When InN (P63mc) is measured, the Debye temperature is 660 K (calorimetric, fit over narrow temperature range, heat capacity Debye fit). LDA predicts that rock-salt InN (space group Fm-3m) has a longitudinal sound velocity vl (polycrystalline) of 6.239 km s⁻¹, an aggregate shear-wave velocity VS of 3.568 km s⁻¹ and a Debye temperature (elastic) of 510.0 K.

SevenNet-0 (machine-learned potential) gives cubic IrLi₃N (space group Pm3̄m, No. 221) a longitudinal sound velocity vl (polycrystalline) of 3.083 km s⁻¹, an aggregate shear-wave velocity VS of 1.705 km s⁻¹ and a Debye temperature (elastic) of 250.2 K.

PET-OMat-S (machine-learned potential) gives Cd3In (space group Pm-3m) (on the lattice of Ag3In) a longitudinal sound velocity vl (polycrystalline) of 4.115 km s⁻¹, an aggregate shear-wave velocity VS of 1.615 km s⁻¹ and a Debye temperature (elastic) of 204.3 K.

PBEsol predicts that CuAu-ordered InGaSb₂ (remark: doubtful: the run may have ended in a false, metastable or unconverged electronic or spin state) has a longitudinal sound velocity vl (polycrystalline) of 3.693 km s⁻¹, an aggregate shear-wave velocity VS of 2.003 km s⁻¹ and a Debye temperature (elastic) of 210.5 K.

PET-OMat-S (machine-learned potential) gives cubic Ru₂FeTa (space group Fm3̄m, No. 225) a longitudinal sound velocity vl (polycrystalline) of 5.267 km s⁻¹, an aggregate shear-wave velocity VS of 2.663 km s⁻¹ and a Debye temperature (elastic) of 362.7 K.

PET-OMat-S+D3(BJ) (machine-learned potential) gives cubic LiAl₅S₈ (space group F4̄3m, No. 216) a longitudinal sound velocity vl (polycrystalline) of 7.262 km s⁻¹, an aggregate shear-wave velocity VS of 4.024 km s⁻¹ and a Debye temperature (elastic) of 514.0 K.

In the lab, unstrained KBr (Fm-3m) shows a transverse speed of sound of 1.695 km/s (isotropic speed) and a Debye temperature of 172.8 K (from elastic constants). In the lab, unstrained KBr (rock salt, Fm-3m) shows a longitudinal speed of sound of 3.051 km/s (single crystal, 300 K, Hill average of single-crystal constants, ultrasonic pulse). SevenNet-0 (machine-learned potential) predicts that cubic KBr (space group Fm3̄m, No. 225) (fixed KI cell) has a longitudinal sound velocity vl (polycrystalline) of 1.817 km s⁻¹, an aggregate shear-wave velocity VS of 0.986 km s⁻¹ and a Debye temperature (elastic) of 90.97 K.

MACE-MPA-0 (machine-learned potential) predicts that cubic BaSrZr₂O₆ (space group Fm3̄m, No. 225) has a longitudinal sound velocity vl (polycrystalline) of 6.968 km s⁻¹, an aggregate shear-wave velocity VS of 3.958 km s⁻¹ and a Debye temperature (elastic) of 530.0 K.